Calculated properties

hybrid DFT (HSE06) gives H6 Pd1 Rb2 (Fm-3m) (under biaxial strain of -0.5% in the (001) plane) a crystallographic density Dx of 2.998 g/cm^3, a mean NN distance of 1.944 angstrom, a shortest Pd–neighbor distance in the first coordination shell of 1.624 angstrom, a maximum first-shell Pd–neighbour separation r_max of 1.624 angstrom and an ε⊥ (normal to the (001) plane) of 0.394 %.

HSE06+D3 gives Al4 Br1 Cl1 I2 Se4 (P1) a crystallographic density Dx of 3.428 g/cm^3, a mean NN distance of 2.353 angstrom, an a-axis length of 7.731 angstrom, a unit-cell edge length b of 7.712 angstrom, a unit cell dimension c of 8.415 angstrom and a mean distance d_avg of the 3 nearest atoms from the Se site of 2.440 angstrom.

DFT (r2SCAN) predicts that Cu7 Mg1 O8 (Cm) has a crystallographic density Dx of 5.503 g/cm^3, a mean NN distance of 1.924 angstrom, an a-axis length of 10.60 angstrom, a unit-cell edge length b of 6.263 angstrom, a unit cell dimension c of 7.582 angstrom and an angle between the a and c axes of the conventional cell of 134.2 degrees.

DFT (r2SCAN) gives Cd2 Sb2 Sr1 (P-3m1) a crystallographic density Dx of 5.989 g/cm^3, a mean NN distance of 2.992 angstrom, an a-axis length of 4.751 angstrom, a unit cell dimension c of 7.885 angstrom and a mean distance d_avg of the 7 nearest atoms from the Sb site of 3.119 angstrom. Experimentally, it has a = 4.709, c = 7.822 Å (diffraction).

DFT (r2SCAN) predicts that Cd3 Se3 Sn2 Te2 (R-3m) has a crystallographic density Dx of 6.622 g/cm^3, a mean NN distance of 2.970 angstrom, an a-axis length of 4.249 angstrom, a unit cell dimension c of 51.33 angstrom and a mean distance d_avg of the 6 nearest atoms from the Cd site of 2.983 angstrom.

DFT (r2SCAN) predicts that C3 Mo1 Nb1 V2 (R3m) has a crystallographic density Dx of 7.185 g/cm^3, a mean NN distance of 2.080 angstrom, an a-axis length of 2.996 angstrom, a unit cell dimension c of 29.15 angstrom and a mean distance d_avg of the 3 nearest atoms from the Mo site of 2.084 angstrom.

DFT (r2SCAN) gives Al3 In2 P5 (R3m) a crystallographic density Dx of 3.441 g/cm^3, a mean NN distance of 2.398 angstrom, an a-axis length of 3.987 angstrom, a unit cell dimension c of 48.95 angstrom and a mean distance d_avg of the 4 nearest atoms from the In site of 2.511 angstrom.

DFT (r2SCAN) predicts that TaRu (Imma) has a crystallographic density Dx of 14.69 g/cm^3, a mean NN distance of 2.686 angstrom, an a-axis length of 3.136 angstrom, a unit-cell edge length b of 4.395 angstrom, a unit cell dimension c of 9.254 angstrom and a mean distance d_avg of the 8 nearest atoms from the Ta site of 2.725 angstrom. When TaRu (L1_0, P4/mmm) is measured, the density is 14.83 g/cm³.